First-principles data

We ran WC on the (100) surface of SrNiGe2 in Cmmm (6.2 Å film) and found that its WF is 3.38 eV. We ran r2SCAN+SOC on RuWV₄ in P4/mmm (remark: doubtful: it includes the strain energy of another functional's geometry) and found that its ΔHf is -0.25 eV per atom. When the (11-20) surface of SrPtZn in P-6m2 (8.6 Å film) is calculated with r2SCAN, the surface energy σ is 0.93 J/m^2. When the (100) surface of CsPbBr3 in Cmcm (4.5 Å film) is calculated with LDA, the valence band maximum below the vacuum level is 6.21 eV. When CsPbBr3 (orthorhombic perovskite, Pnma) is measured, the ionisation energy is 6.53 eV (film, UPS with fitted band onset).